B19 MoIr in Pmma, -1% biaxial strain in the (001) plane; DFT (PBEsol); lattice constant a 4.365 Å; lattice constant b 2.718 Å; lattice constant c 4.828 Å; density 16.71 g/cm³; mean distance to the nearest neighbour 2.680 Å; shortest distance from Ir to its first shell of neighbours 2.680 Å; vs measured: MoIr (Pmma): a = 4.429, b = 2.752, c = 4.804 Å (diffraction, on the paper's own axes)
M-TaYO₄ in C2/c, #15; DFT (r2SCAN); lattice constant a 6.995 Å; lattice constant b 10.97 Å; lattice constant c 5.066 Å; density 7.513 g/cm³; mean distance to the nearest neighbour 1.965 Å; β of the conventional cell 130.6 °; vs measured: b = 10.922 Å (powder X-ray diffraction, on the paper's own axes); TaYO4 (phase not stated): density = 7.5 g/cm³ (Nb-activated phosphor)